Calculated properties

Sr$_5$Ge$_2$Bi (space group I4/mcm)
functional: r2SCAN+rVV10
remark: the magnetic order is undecided
magnetization M: 0.12 μ_B/atom

FeGa$_8$(BF$_3$)(BF$_4$)$_7$ (space group P1)
functional: r²SCAN
remark: the magnetic order is undecided
magnetization M: 0.06 μ_B/atom

rhombohedral bismuth selenide
functional: rev-vdW-DF2
magnetization M: 0.00 μ_B/atom

CaY$_2$Te$_4$ (space group P2/m)
functional: r2SCANh
magnetization M: 0.00 μ_B/atom

PbBi3S6 (space group Cmc21)
functional: r2SCAN+rVV10
magnetization M: 0.00 μ_B/atom

Y$_{16}$SnC$_7$S$_8$ (space group P-1)
functional: HSE06
magnetization M: 0.00 μ_B/atom

ordered GeTe$_{0.5}$Se$_{0.5}$ (space group R-3m)
functional: r2SCANh
magnetization M: 0.00 μ_B/atom

Pd$_3$InGa$_2$ (space group P6/mmm)
functional: r²SCAN
magnetization M: 0.00 μ_B/atom

AgHgS (space group C2/m)
functional: r2SCAN+rVV10
magnetization M: 0.00 μ_B/atom

Hf$_6$Zn$_6$N (space group Fd-3m)
functional: r²SCAN
remark: the magnetic order is undecided
magnetization M: 0.10 μ_B/atom

Cu$_2$MnIn (space group Fm-3m)
functional: r²SCAN
magnetization M: 1.01 μ_B/atom
experimental value: saturation moment per atom 1 μB (moment per Mn)

BiIrSe (space group P213)
functional: r2SCAN+rVV10
magnetization M: 0.00 μ_B/atom

NiPtO$_2$ (space group R-3m)
functional: r²SCAN
magnetization M: 0.26 μ_B/atom

TbCuSi$_2$ (space group Cmcm)
functional: r²SCAN
remark: 4f moments left out
magnetization M: 0.00 μ_B/atom

SrTiSi$_3$O$_9$ (space group P-6c2)
functional: r²SCAN
magnetization M: 0.00 μ_B/atom

Sr2GeS4 (space group Ama2)
functional: r²SCAN
magnetization M: 0.00 μ_B/atom